Simulation summary

crystal	space group	case	functional	remark	result	lab value
tetragonal MgHgGe2P4	No. 82	-2.4% strain applied along the [001] axis	r2SCAN	-	cell volume per atom 22 Å3/atom	-
Mo4CrSi3	I4/mcm	-0.5% biaxial strain in the (100) plane	MACE-MPA-0 (machine-learned potential)	-	strain energy 0.924 meV per atom; average of the two in-plane principal stresses (tension taken as positive) -2.199 GPa	-
monoclinic CaPbHgO2Cl2	No. 8	-	PBEsol	-	static εr 15	-
rhombohedral CrSb2Se6	No. 146	-	rev-vdW-DF2	-	magnetization M 0.2 μ_B/atom	-
tetragonal Y3Rh2Pt	No. 123	-	PBEsol	doubtful	near-Fermi-level density of states (DOS, window half-width ≈ 0.2 eV) 0.428 states/eV per atom	-
monoclinic B7N2P2As3	No. 8	-	N12	doubtful: it includes the strain energy of another functional's geometry	formation energy per atom -0.1 eV atom⁻¹	-
monoclinic PdSe2 (palladium diselenide)	No. 14	-3% (010) biaxial strain, out-of-plane dimension fixed	optB88-vdW	doubtful: so small a gap may close between the k-points	computed energy band gap 0.0 eV	unstrained PdSe2 (layered pentagonal, Pbca): band gap = 0.5 eV (optical transmission and reflection)
tetragonal Al4GaN4As	No. 119	-1.5% strain applied along the [001] axis	PBEsol	doubtful	reflectivity at 589 nm 9.164 %; refractive index n (λ = 589 nm) 1.834; k (589 nm) 0.212	-